Computed values

the In-Sc-Os compound In3Sc2Os (#123) was studied in SevenNet-0 (machine-learned potential) (remark: without LO-TO splitting), where its highest zone-center phonon equals 236 cm-1. Within EAM (force field), TiAgAl5 (P4/mmm) (remark: without LO-TO splitting) is found to have a highest zone-center phonon of 289 cm-1. Within DFT-PBEsol, Si7C (#38) (sheared by +1.12% between the [100] and [001] axes) (remark: without LO-TO splitting) is found to have a highest zone-center phonon of 627 cm-1. Within DFT-PBEsol, BeMgSbH (#156) (remark: without LO-TO splitting) is found to have a highest zone-center phonon of 1625 cm-1. Within DFT (LDA), 1T-hafnium(IV) selenide (#164) (sheared by +3% between the [1-100] and [0001] axes) (remark: without LO-TO splitting) is found to have a highest zone-center phonon of 221 cm-1. Within PET-OMAD-S (machine-learned potential), pyrite-type ruthenium(IV) sulfide (under an applied pressure of 6 GPa) (remark: without LO-TO splitting) is found to have a highest zone-center phonon of 442 cm-1. NiCuTe (F-43m) (at 20 GPa) was studied in DFT-r2SCAN (remark: without LO-TO splitting), where its highest zone-center phonon equals 282 cm-1. Within DFT-PBEsol, Na2CuAsSe4 (I-42m) (remark: without LO-TO splitting) is found to have a highest zone-center phonon of 265 cm-1. hexagonal chromium disilicide (uniaxial strain ε = +4.5% along [11-20]) was studied in DFT-r2SCAN (remark: without LO-TO splitting), where its highest zone-center phonon equals 490 cm-1. Experimentally, CrSi2 (P6222) has a highest zone-centre phonon of 456 cm⁻¹ (the highest Raman-active mode, at 295 K, by Raman spectroscopy, on a single crystal). Within DFT-PBEsol, MgTe2 (Pnnm) (remark: without LO-TO splitting) is found to have a highest zone-center phonon of 232 cm-1. Within r²SCAN+D3(BJ), PtSn2S4Se2 (#12) (remark: without LO-TO splitting) is found to have a highest zone-center phonon of 326 cm-1. the Au-Cu-Al compound AuCuAl (#40) was studied in DFT-PBEsol (remark: without LO-TO splitting), where its highest zone-center phonon equals 289 cm-1. Within DFT-r2SCAN, Zn4CsP2As (#123) (at the lattice parameters of CsCd4P2As) (remark: without LO-TO splitting) is found to have a highest zone-center phonon of 244 cm-1. strontium copper hydride (SrCuH3) (#36) was studied in PET-OMAD-S (machine-learned potential) (remark: without LO-TO splitting), where its highest zone-center phonon equals 1555 cm-1. the Nb-Zn-In compound Nb3Zn2In (#123) (at the lattice parameters of Hf3Zn2In) was studied in DFT-PBEsol (remark: without LO-TO splitting), where its highest zone-center phonon equals 205 cm-1. Within DFT-HSE06, tricalcium dinitride (Ca3N2) (#164) (biaxially strained by -1.2% in the (10-10) plane) (remark: without LO-TO splitting) is found to have a highest zone-center phonon of 427 cm-1. the Co-Ni compound CoNi (#221) was studied in EAM (force field) (remark: without LO-TO splitting), where its highest zone-center phonon equals 280 cm-1. In4Al2P3Sb3 (P3m1) was studied in DFT-r2SCAN (remark: without LO-TO splitting), where its highest zone-center phonon equals 426 cm-1. MoS3 (P63) was studied in PET-MAD-S 1.6 (machine-learned potential) (remark: without LO-TO splitting), where its highest zone-center phonon equals 461 cm-1. strontium iron lead oxide (Sr3Fe2PbO9) (#164) was studied in DFT-PBEsol (remark: doubtful: it relaxed to a cell whose proportions differ from the given one's by over 8%; without LO-TO splitting), where its highest zone-center phonon equals 654 cm-1. KGaO2 (P63/mmc) was studied in DFT (LDA) (remark: without LO-TO splitting), where its highest zone-center phonon equals 601 cm-1. CaLa2Ir (R3m) (at 6 GPa) was studied in optB88-vdW (remark: without LO-TO splitting), where its highest zone-center phonon equals 167 cm-1. Within DFT-r2SCAN, Hg7MgSSe7 (#156) (remark: without LO-TO splitting) is found to have a highest zone-center phonon of 289 cm-1. Within DFT (LDA), titanium bismuth sulfide (TiBiS2) (#187) (sheared by +5.4% between the [11-20] and [0001] axes) (remark: without LO-TO splitting) is found to have a highest zone-center phonon of 426 cm-1. Li2SiS3 (#36) was studied in DFT-r2SCAN (remark: without LO-TO splitting), where its highest zone-center phonon equals 593 cm-1. the Sr-Zn-Ga-Sn compound SrZn2GaSn (#44) was studied in DFT-HSE06 (remark: without LO-TO splitting), where its highest zone-center phonon equals 221 cm-1. rubidium sodium magnesium arsenide (RbNaMg2As2) (#99) was studied in DFT-r2SCAN (remark: without LO-TO splitting), where its highest zone-center phonon equals 305 cm-1. Within DFT-r2SCAN, Sc2InAlN4 (P3m1) (remark: without LO-TO splitting) is found to have a highest zone-center phonon of 756 cm-1. Within SevenNet-l3i5 (machine-learned potential), Pb3HgTe4 (Pm) (remark: doubtful: it relaxed to a cell whose proportions differ from the given one's by over 8%; without LO-TO splitting) is found to have a highest zone-center phonon of 140 cm-1. Within DFT-r2SCAN, AlLaPAs (#160) (remark: without LO-TO splitting) is found to have a highest zone-center phonon of 421 cm-1. SnGeSiO6 (#149) (biaxially strained by -1.5% in the (0001) plane) was studied in DFT-HSE06 (remark: without LO-TO splitting), where its highest zone-center phonon equals 817 cm-1. Within DFT-r2SCAN, ZnTi2N MAX phase (+2.4% uniaxial deformation along [1-100], cell otherwise fixed) (remark: without LO-TO splitting) is found to have a highest zone-center phonon of 607 cm-1.